Within LDA (VWN), NiPd4Al5 [P4/mmm] is found to have a density of electronic states g(E) within roughly 0.2 eV on either side of the Fermi level of 0.331 states/eV per atom.
Within HISS, Cr3Si-type Ti3Pt is found to have a theoretical electronic band gap of 0.0 eV. In experiments on Ti3Pt (Pm-3n), the band gap is 0 eV (A15, a metal, no gap).
Within rVV10, Mg2Al2S3Te2 [P-3m1] is found to have an incompressibility of 37 GPa.
Within MACE-MPA-0 (machine-learned potential), La2YO3 [P-3m1, No. 164] (+1.2% biaxial strain in the (0001) plane) is found to have a lowest zone-center optical phonon frequency (negative if imaginary) of 96.29 cm⁻¹.
Within GGA-PBEsol, Co4Ni [I4/m, No. 87] is found to have an elastic stiffness coefficient c13 of 193.3 GPa, an elastic stiffness coefficient c33 of 329.1 GPa, an elastic stiffness coefficient c44 of 169.8 GPa, a highest Γ-point phonon frequency of the simulation cell of 264.1 cm⁻¹, a maximum site-projected spin moment of 1.654 μB and a polycrystalline Poisson's ratio ν (Hill average) of 0.291.
Mo2Ag2Cu [I4mm, No. 107] (+1.6% uniaxial strain along [001]) was studied in MACE-MPA-0 (machine-learned potential), where its atomic volume equals 16 Å3/atom.
hR24-WB3 was studied in HISS+SOC (remark: without LO-TO splitting), where its highest optical phonon frequency at Γ equals 1020 cm⁻¹.
TiRh4Zn2Al [P4/mmm] was studied in r²SCAN, where its bulk resistivity at room temperature equals 7 μΩ-cm.
Within MACE-MPA-0 (machine-learned potential), YZnSbO [P4/nmm, No. 129] (remark: without LO-TO splitting) is found to have a highest optical phonon frequency at Γ of 419 cm⁻¹.
MoAl2 [Cmmm, No. 65] was studied in r²SCAN-L, where its atomic volume equals 15 Å3/atom.
NbNi2Si2 [I4/mmm, No. 139] was studied in r²SCAN, where its density of electronic states g(E) within roughly 0.2 eV on either side of the Fermi level equals 0.536 states/eV per atom.
half-Heusler HfPtGe (+1.2% uniaxial strain along [001]) was studied in DFT-LDA, where its lowest zone-center optical phonon frequency (negative if imaginary) equals 172.0 cm⁻¹.
Within optB86b-vdW, Ti3PtZn2 [P-3m1] is found to have an atomic volume of 15 Å3/atom.
Within r²SCAN+rVV10, SnAgGe [F-43m, No. 216] (remark: doubtful) is found to have an avg. Fermi velocity vF of 9.590 10⁵ m/s.
alpha-WO3 [P4/ncc, No. 130] (+3% uniaxial strain along [110], other dimensions held) was studied in r²SCAN, where its lowest zone-center optical phonon frequency (negative if imaginary) equals -282.3 cm⁻¹.
Pb4SSe2Te [P4/mmm] (+1% biaxial strain in the (001) plane) was studied in GFN1-xTB (tight binding) (remark: without LO-TO splitting), where its highest optical phonon frequency at Γ equals 248 cm⁻¹.
Within CAM-B3LYP, rock-salt MgO (+2% uniaxial strain along [001]) is found to have a theoretical minimum direct band gap of 9.793 eV. In the lab, unstrained MgO (rock-salt, Fm-3m) shows a band gap of 8.0 eV (approximate value).
Within PBEsol+D3(BJ), GaAl3As4 [Amm2, No. 38] is found to have an atomic volume of 22 Å3/atom.
Within PET-MAD-S 1.6 (machine-learned potential), SnHgS2 [P3m1, No. 156] (remark: without LO-TO splitting) is found to have a highest optical phonon frequency at Γ of 358 cm⁻¹.
Ge3S5Te [P31m] was studied in HSE, where its theoretical electronic band gap equals 0.8 eV.
BeZn4STe4 [I-4, No. 82] was studied in GGA-PBEsol, where its incompressibility equals 57 GPa.
Within r²SCAN, Sr3VO4 [P2/c, No. 13] is found to have a net magnetic moment μ of 0.0 μB/atom.
Within r²SCAN, Ti5Ir [Cmmm, No. 65] is found to have a lowest zone-center optical phonon frequency (negative if imaginary) of 98.67 cm⁻¹.
Ba3As3P3N8O6 [P1, No. 1] was studied in r²SCAN, where its highest Γ-point phonon frequency of the simulation cell equals 1171 cm⁻¹ and its alloy formation enthalpy from the P-3 parent compounds Ba3P6N8O6 and Ba3As6N8O6 equals 0.067 meV per atom.
Zr8AlGa [P4/m, No. 83] was studied in HSE (remark: without LO-TO splitting), where its highest optical phonon frequency at Γ equals 238 cm⁻¹.
Within MACE-MPA-0 (machine-learned potential), NaCrTiS4 [Cm, No. 8] (at 2.5 GPa) is found to have an atomic volume of 20 Å3/atom.
Sc2O2Se [P-3m1, No. 164] was studied in SevenNet-l3i5 (machine-learned potential), where its ΔEf equals -2.9 eV/atom.
NbS2 [P63/mmc, No. 194] was studied in r²SCAN+rVV10, where its density of electronic states g(E) within roughly 0.4 eV on either side of the Fermi level equals 0.582 states/eV per atom.
rutile-type RuO2 was studied in r²SCAN, where its atomic volume equals 10 Å3/atom. When RuO2 (P42/mnm) is measured, the volume is 10.46 Å³/atom (diffraction).
Within HSE, SrHgSn [P63mc, No. 186] (+1% uniaxial strain along [0001]) is found to have a lowest zone-center optical phonon frequency (negative if imaginary) of 45.62 cm⁻¹.
Within GGA-PBEsol, PbZn3Se2Te2 [Amm2, No. 38] (on the lattice of PbCd3Se2Te2) (remark: doubtful) is found to have an average high-frequency dielectric constant of 10.42 and an orientationally averaged refractive index in the long-wavelength limit of 3.228.
Ga4PAsSb2 [Amm2] was studied in HSE, where its atomic volume equals 25 Å3/atom.